ErFe2B2 (I4/mmm): theory against experiment

Volume. Measurements give 11.60 Å³/atom (diffraction). Calculations give 11.96 Å³/atom with PBE, 11.34 Å³/atom with r2SCAN, 11.46 Å³/atom with PBEsol and 12.08 Å³/atom with MACE-MPA-0 (machine-learned potential).

Lattice constant a. Experiment gives 3.515 Å (ThCr2Si2 type, 298 K). Calculations give 3.552 Å with PBEsol.

Lattice constant c. Experiment gives 9.387 Å (diffraction). Calculations give 9.236 Å with PBEsol.